Q: What does revPBE give for the GaPSe$_{4}$ (100) surface (space group I$\bar{4}$, no. 82) (12.0 Å thick film)?
A: The electron affinity is 4.09 eV.

Q: What does PBE give for Pt$_{2}$Pd$_{4}$GeSi$_{2}$ (space group Amm2, no. 38) (remark: without LO-TO splitting)?
A: The highest-frequency Γ mode without LO–TO splitting is 380 cm⁻¹.

Q: What does PBEsol give for sodium sulphate-III?
A: The unit cell dimension a is 5.619 Å, the unit cell dimension b is 8.941 Å and the c is 6.951 Å.
As measured, it has a = 5.627, b = 8.966, c = 6.974 Å (diffraction, on the paper's own axes).

Task: estimate the PBEsol result for Li (space group Fm-3m).
Answer: N(E) within ~0.2 eV of E$_{F}$ 0.498 states/eV per atom and avg. Fermi velocity v$_{F}$ 7.945 10⁵ m/s

Task: estimate the PBE result for FeCo$_{4}$ (space group I4/mmm, no. 139).
Answer: aggregate shear-wave velocity V$_{S}$ 3.120 km/s and Debye temperature (elastic) 466.4 K

Q: What does PBEsol give for TaNbCN (space group I-4m2)?
A: The formation energy from the elements is -0.90 eV per atom.

Task: estimate the PBEsol result for a 2D slab of YCBr.
Answer: vacuum work function 4.57 eV

Task: estimate the r2SCAN result for V$_{\mathrm{Si}}^{0}$ (next to 1 Ge and 3 Si) in Sn$_{6}$Ge$_{3}$Si$_{5}$ (space group P1, no. 1) (calculated in a cell of 28 atoms).
Answer: mean outward relaxation of the nearest neighbours around the defect -0.557 Å and maximum host-atom displacement 2.284 Å

Task: estimate the LDA result for a 2D slab of hafnia (space group P$\bar{3}$m1, no. 164) (1L).
Answer: formation energy from the elements -3.56 eV per atom

Task: estimate the r²SCAN+D4 result for Bi substituting for Zn (site 5 of 7) in Zn7S4Se2Te (space group R3m) (1 in 21).
Answer: ΔE$_{sub}$ 3.18 eV

Task: estimate the vdW-DF result for the L12 Fe$_{3}$Ni (111) surface (6.0 Å thick film).
Answer: N(E) within ~0.2 eV of E$_{F}$ 1.101 states/eV per atom, spin polarization P close to the Fermi level -60.30 % and largest local magnetic moment (spin contribution) 2.747 Bohr magnetons

Q: What does PBE+D3(BJ) give for O$_{\mathrm{i}}^{0}$ in hafnium ditelluride (space group P$\bar{3}$m1, no. 164) (calculated in a cell of 27 atoms)?
A: The maximum host-atom displacement is 0.820 Å.

Q: What does r2SCAN give for SnSi3Ge4 (space group P-43m)?
A: The aggregate shear-wave velocity V$_{S}$ is 3.486 km/s and the Debye temperature (elastic) is 403.5 K.

Q: What does PBE give for Pd$_{5}$PtGe$_{3}$ (space group Amm2, no. 38)?
A: The formation energy from the elements is -0.51 eV per atom.

Q: What does PBE0 give for Mg$_{\mathrm{i}}^{0}$ in rock-salt magnesium sulfide (calculated in a cell of 54 atoms)?
A: The calculated largest energy gap near the Fermi level is 3.372 eV, the calculated highest occupied to lowest unoccupied eigenvalue gap is 1.062 eV and the largest local magnetic moment (spin contribution) is 0.069 Bohr magnetons.

Task: estimate the PBEsol result for the ordered Ga$_{0.75}$Al$_{0.25}$Sb (11$\bar{2}$0) surface (space group P3m1, no. 156) (8.6 Å thick film).
Answer: VBM depth below vacuum 4.89 eV